{"compound": "Cd₂MgS₂Se", "space_group": "P3m1, trigonal", "method": "SevenNet-l3i5 (machine-learned potential)", "VRH shear modulus G [GPa]": 15.99, "Young's modulus (Voigt–Reuss–Hill average) [GPa]": 43.25, "C11 [GPa]": 74.44, "C12 [GPa]": 37.91, "C13 [GPa]": 33.45, "C33 [GPa]": 79.92}
{"compound": "bismuth orthovanadate", "space_group": "P4/nbm, tetragonal", "system": "+1% biaxial strain in the (001) plane", "method": "MACE-MPA-0 (machine-learned potential)", "strain-induced change in total energy [meV per atom]": 1.210, "half-trace of the in-plane stress tensor (compression negative) [GPa]": 1.479}
{"compound": "Al₂InP₃", "space_group": "Cm, monoclinic", "method": "HSE06@PBE", "calculated bandgap [eV]": 2.51}
{"compound": "M'-YTaO4", "space_group": "P2/c", "system": "started as Pc", "method": "DFT (PBEsol)", "closest interatomic contact involving tantalum [Å]": 1.876}
{"compound": "BiSbS₃", "system": "nanosheet", "method": "WC", "calculated bandgap [eV]": 1.42}
{"compound": "Ti₆CN₅", "space_group": "C2/m, monoclinic", "method": "DFT (PBE)", "DOS within ~0.4 eV of E_F [states/eV per atom]": 0.360}
{"compound": "B3 beryllium selenide", "system": "-3.6% uniaxial strain along [111], other dimensions held", "method": "GW (G₀W₀@LDA)", "calculated bandgap [eV]": 3.21, "experiment": "unstrained BeSe (F-43m): band gap = 4.0 eV"}
{"compound": "CuAgF₄", "space_group": "P2₁/c, monoclinic", "system": "+1.2% shear strain between [001] and [010]", "method": "PBEsol+D3", "remark": "doubtful: it relaxed to a cell whose proportions differ from the given one's by over 8%", "strain-induced change in total energy [meV per atom]": 0.295, "shear stress τ [GPa]": 0.638}
{"compound": "MoTi₂CN₂", "space_group": "Imm2, orthorhombic", "method": "r2SCAN meta-GGA", "remark": "doubtful: it includes the strain energy of another functional's geometry", "formation energy from the elements [eV/atom]": -1.22}
{"compound": "Cd2SSe", "space_group": "P4/mmm", "system": "at 2 GPa", "method": "PBE+D3", "volume per atom [Å3/atom]": 21.1}
{"compound": "chalcopyrite CuGaSe2", "space_group": "I-42d", "system": "+0.8% biaxial strain in the (001) plane", "method": "DFT-LDA", "volume per atom [Å3/atom]": 21.2, "experiment": "unstrained CuGaSe2 (I-42d): volume = 21.76 Å³/atom (293 K, diffraction)"}
{"compound": "ordered Ga₀.₇₅Al₀.₂₅P", "space_group": "Amm2, orthorhombic", "system": "-1.5% biaxial strain in the (001) plane", "method": "PET-OMat-S (machine-learned potential)", "strain-induced change in total energy [meV per atom]": 3.900, "half-trace of the in-plane stress tensor (compression negative) [GPa]": -2.022}
{"compound": "hexagonal close-packed nickel", "method": "MS2", "remark": "doubtful", "mean Fermi speed [10⁵ m/s]": 4.053}
{"compound": "ZrSnSr₂O₆", "space_group": "P4/mmm, tetragonal", "method": "HSE06@PBE", "calculated minimum vertical band gap [eV]": 4.405}
{"compound": "SnSi4Ge5", "space_group": "I-4", "system": "+1.6% uniaxial strain along [001], other dimensions held", "method": "r2SCAN meta-GGA", "avg. NN distance r_NN [Å]": 2.435, "shortest bond length from Si to its first coordination sphere [Å]": 2.411, "longest Si bond length in the first coordination shell [Å]": 2.435}
{"compound": "ordered Ni₂Ge₀.₅Si₀.₅", "space_group": "P6̄m2, hexagonal", "method": "r2SCAN+rVV10", "formation energy from the elements [eV/atom]": -0.36}
{"compound": "Sr2HfTiO6", "space_group": "Amm2", "method": "DFT (PBEsol)", "remark": "doubtful", "direction-averaged hole mass m_h (harmonic mean) [m0]": 1.376}
{"compound": "GaScO₃", "space_group": "R3c, rhombohedral", "system": "-3% uniaxial strain along [0001]", "method": "DFT (PBE)", "remark": "doubtful", "direction-averaged hole mass m_h (harmonic mean) [m0]": 0.994}
{"compound": "Al₂NP", "space_group": "Cm, monoclinic", "system": "on the lattice of Ga2NP", "method": "DFT (PBEsol)", "avg. NN distance r_NN [Å]": 2.055}
{"compound": "niobium subcarbide", "space_group": "P3̄m1, trigonal", "system": "+2.4% biaxial strain in the (0001) plane", "method": "DFT (PBEsol)", "volume per atom [Å3/atom]": 14.3}
{"compound": "Al₂YScN₄", "space_group": "Pm, monoclinic", "method": "r2SCAN meta-GGA", "calculated minimum vertical band gap [eV]": 2.999}
{"compound": "TiWO₄", "space_group": "Cmmm, orthorhombic", "system": "+1% biaxial strain in the (010) plane", "method": "PET-OMat-S (machine-learned potential)", "remark": "doubtful: it relaxed to a cell whose proportions differ from the given one's by over 8%", "strain-induced change in total energy [meV per atom]": 3.455, "half-trace of the in-plane stress tensor (compression negative) [GPa]": 4.595}
{"compound": "Zn₆K₂O₇", "space_group": "P4₂/mnm, tetragonal", "system": "+1.5% biaxial strain in the (100) plane, other dimensions held", "method": "DFT (PBEsol)", "conduction-band effective mass [m0]": 0.21}
{"compound": "ZrHfCN", "space_group": "R3m, rhombohedral", "system": "-3.6% biaxial strain in the (10-10) plane, other dimensions held", "method": "DFT (PBE)", "calculated bandgap [eV]": 0.00}